Simulation summary

| Crystal | Space group | Case | Method | Remark | Result | expt. |
|---|---|---|---|---|---|---|
| MnFeAl2Sn2 | P-4m2 | - | r²SCAN+rVV10 | - | density of electronic states g(E) within roughly 0.2 eV on either side of the Fermi level 0.469 states/eV per atom; spin polarization near the Fermi level -29.16 %; maximum local spin moment 3.016 μ_B | - |
| h-MgO | P6_3/mmc | - | DFT (PBE) | - | calculated density 2.954 g/cm3; average nearest-neighbor distance ⟨d_NN⟩ 2.031 angstrom; a-axis length 3.517 angstrom; lattice parameter c 4.230 angstrom; minimum nearest-neighbour distance for Mg 2.031 angstrom | MgO (magnesia, Fm-3m): density = 3.58 g/cm³ |
| Hf3NbO8 | Amm2 | -3% uniaxial strain along [010] | DFT (r2SCAN) | - | calculated VBM–CBM gap 0.00 eV | - |
| brannerite-type V2ZnO6 | - | -0.8% (001) biaxial strain | DFT (r2SCAN) | - | V/N 10.9 Å³ per atom | unstrained V2ZnO6 (C2): volume = 11.07 Å³/atom (diffraction) |
| In2Au3 | C2/m | - | DFT (PBEsol) | - | frequency of the lowest Γ-point optical mode (negative values denote imaginary frequencies) 63.60 1/cm | - |
| alpha-WO3 | P4/nmm | - | DFT (PBEsol) | - | calculated density 6.907 g/cm3; a-axis length 5.338 angstrom; lattice parameter c 3.913 angstrom | a = 5.303, c = 3.935 Å (diffraction); WO3 (P21/c): density = 7.16 g/cm³ |
| Mg2GeSiN4 | Pc | -1% axial strain in the [100] direction | PET-OMAD-S (machine-learned potential) | - | V/N 11.2 Å³ per atom | - |
| beta-SnF2 | - | - | HSE06@PBE | - | calculated VBM–CBM gap 4.05 eV | - |
| A15 Cr3Si | - | - | DFT (PBEsol) | without LO-TO splitting | ω_max(Γ) 426 1/cm | - |
| Al2FeBi3O9 | P4/mmm | - | SCAN | - | net spin moment 0.31 μ_B/atom | - |
| CdP2 | I4_122 | sheared by +1.5% between the [110] and [001] axes | DFT (r2SCAN) | - | directionally averaged hole effective mass (harmonic mean) 0.540 m_0; strain energy E_s 0.665 meV per atom; shear stress 0.630 GPa | - |
| CrK2O4 | Cmcm | - | MACE-MPA-0 (machine-learned potential) | without LO-TO splitting | ω_max(Γ) 913 1/cm | - |
| ScGaN2 | P4/mmm | +1% biaxial strain in the (100) plane | DFT (PBE) | - | strain energy E_s 2.800 meV per atom; average in-plane stress (tensile positive) 4.224 GPa | - |
| GeSnC2 | R3m | - | DFT (PBEsol) | - | V/N 14.5 Å³ per atom | - |
| westerveldite (FeAs) | - | 20 GPa | DFT (PBE) | - | a-axis length 5.324 angstrom; lattice parameter b 3.124 angstrom; lattice parameter c 5.855 angstrom; calculated density 8.918 g/cm3; average nearest-neighbor distance ⟨d_NN⟩ 2.275 angstrom; min. Fe–1NN distance 2.275 angstrom | FeAs (MnP-type orthorhombic, Pnma): a = 5.443, b = 3.374, c = 6.028 Å (Pnma setting, Guinier X-ray powder diffraction, on the paper's own axes); FeAs (Pnma) at ambient pressure: density = 7.83 g/cm³ |
| LuGe2TaO6 | Fm-3m | - | DFT-LDA | - | V/N 13.2 Å³ per atom | - |